Calculated properties

- Mo2Al3 in I4/mmm, tetragonal, constrained to the Fe2Al3 lattice: r2SCAN average nearest-neighbor distance 2.499 Å, average of the 8 shortest interatomic distances from the Mo site 2.509 Å
- TiCrIr6 in P4/mmm, tetragonal: LDA formation energy from the elements -0.5 eV atom⁻¹
- Pb2MgMoO6 in C2/m, monoclinic: PET-OMat-S (machine-learned potential) shear modulus (VRH average) 50.71 GPa, Young's modulus E in the Hill approximation 134.0 GPa, Poisson's ratio from the Hill-averaged bulk and shear moduli 0.321, vL (polycrystal) 4.890 km/s, transverse acoustic velocity vT in polycrystalline form 2.510 km/s, elastic Debye temperature θD 355.9 K
- CaAu2Se2 in P-3m1: PET-OMAD-S (machine-learned potential) (remark: without LO-TO splitting) top zone-centre optical mode 185 cm^-1
- beta-quartz-type AlPO4: LDA mean atomic volume 14 Å3/atom [measured: AlPO4 (P3121): volume = 12.86 Å³/atom (diffraction)]
- Ta4N5 in I4/m, tetragonal: PBEsol N(E) within ~0.2 eV of EF 0.172 states/eV per atom
- SnBiSe3 in R-3, rhombohedral: r2SCAN+D3(BJ) (remark: doubtful: the gap is so narrow that the bands may be inverted) hole effective mass (harmonic mean over directions) 0.248 m_e
- Pt3HgIn2 in P4/mmm, tetragonal, (001) biaxial strain, ε = +4.5%: r2SCAN calculated E_gap 0.0 eV
- Ba6SiGeO2 in I-42m, tetragonal, uniaxial strain ∥ [110]: -1.5%: mBEEF mean atomic volume 31 Å3/atom
- NiAgCu6 in P2/m, at 7.5 GPa: r2SCAN lattice parameter a 4.359 Å, b 2.576 Å, length of lattice vector c 8.402 Å, theoretical density 9.829 g/cm³, average nearest-neighbor distance 2.471 Å, min. Cu–1NN distance 2.427 Å
- Sr2SnO4 in P21/c, monoclinic: HSE06 mean atomic volume 17 Å3/atom
- HfRe2S3Se2Te in Cm, monoclinic, biaxially strained by -2.4% in the (001) plane, cell otherwise fixed: r2SCAN+rVV10 (remark: doubtful: two programs disagree under rev-vdW-DF2) elastic strain energy 16.78 meV per atom
- VS2H in R3m: GW (G0W0 from HSE06) calculated E_gap 2.0 eV
- Al4AsSb3 in R3m, rhombohedral: PBEsol calculated E_gap 0.4 eV
- ScO2 in I41/amd, tetragonal: MACE-MPA-0 (machine-learned potential) formation energy from the elements -2.7 eV atom⁻¹
- Ga7AlTe2Se6 in P3m1, at 6 GPa: HSE06+D3 lattice parameter a 3.721 Å, length of lattice vector c 30.40 Å, theoretical density 5.668 g/cm³, average nearest-neighbor distance 2.428 Å, min. Se–1NN distance 2.413 Å, longest Se bond length in the first coordination shell 2.433 Å
- TaIr3 in I4/mmm, tetragonal: PBEsol formation energy from the elements -0.6 eV atom⁻¹
- Sr2FeZnO6 in Fm-3m, cubic, P = 9 GPa: r2SCAN+SOC net magnetic moment μ 0.4 μ_B/atom
- CdMn2SSe2 in Imm2, orthorhombic: MACE-MPA-0 (machine-learned potential) (remark: not the ground state) B0 44 GPa
- Ca3Ga in P4/mmm, tetragonal: LDA B0 28 GPa
- TaNbN2 in P-3m1, trigonal, (11-20) biaxial strain, ε = +1.5%: optB88-vdW mean atomic volume 11 Å3/atom
- Ge7Si in P-4m2, tetragonal, uniaxial strain ∥ [100]: -1%: GFN1-xTB (tight binding) lowest ω_opt(Γ) (< 0 if imaginary) 53.10 cm^-1
- C13H9BrN2O2Te in P21/c, monoclinic: r2SCAN+D3(BJ)-ATM (remark: doubtful) hole effective mass (harmonic mean over directions) 5.707 m_e
- YGeTaO6 in P-31m, trigonal: SCAN+rVV10 hole effective mass (harmonic mean over directions) 3.814 m_e, relative energy E_rel (reference: P-31c ordering) 17.04 meV per atom
- Mg4Zn2S3Te3 in P3m1: r2SCANh calculated E_gap 2.5 eV
- Cd5MgSe4Te2 in P3m1: PBEsol mean atomic volume 30 Å3/atom
- NaCuHgSnTe4 in I-4, tetragonal: r2SCAN mean atomic volume 34 Å3/atom
- NbPtCu4 in F-43m, cubic, (001) biaxial strain, ε = +3.6%: MS2 N(E) within ~0.2 eV of EF 0.598 states/eV per atom
- Hf3Mn4Al in R-3m, rhombohedral: PBEsol+SOC N(E) within ~0.2 eV of EF 0.987 states/eV per atom, maximum local spin moment 1.994 μB, maximum absolute local orbital moment 0.016 μB
- PtCu3Al3 in R3m, rhombohedral: HSE06 mean atomic volume 14 Å3/atom
- Cs2Hg2Se3 in C2/m, monoclinic: B1WC calculated E_gap 1.1 eV
- V5Ir4Pd in P4/mmm, tetragonal: r2SCAN N(E) within ~0.2 eV of EF 1.021 states/eV per atom